Calculated properties

crystal; space group; case; observed; theory; result
titanium molybdenum selenide (Ti4MoSe4); I4/m; -; -; r2SCAN; mean atomic volume 18.0 Å^3/atom
strontium yttrium gallium oxide (SrYGa3O7); Cmm2; -; -; r²SCAN+rVV10; net spin moment 0.00 μB/atom
beta-gallium(II) sulfide(0001) slab; P6_3/mmc; -; GaS (P63/mmc): ionisation energy 6.5 eV; r²SCAN+rVV10; VBM depth below vacuum 6.18 eV
Cu3Au-type PaIr3; -; -; -; r2SCAN; net spin moment 0.00 μB/atom
Na2CdGeO4; I-4; -; -; r2SCAN; net spin moment 0.00 μB/atom
Heusler MgNi2Sb; -; -; volume 13.84 Å³/atom (diffraction); PBEsol; mean atomic volume 14.1 Å^3/atom
Ta-W compound Ta5W11; Pm; wavelength: 633, thickness: 10; -; PBEsol; "spectrally averaged (400–700 nm) volume-normalised absorption of a small nanosphere in water 11.2 μm² per μm³; spectrally averaged (700–1350 nm) volume-normalised absorption of a small nanosphere in water 4.1 μm² per μm³; imaginary part of the interband dielectric function averaged over 800–2500 nm 35.4"
strontium lutetium copper selenide (SrLuCuSe3); Cmcm; -; -; r2SCAN; ΔHf -1.75 eV per atom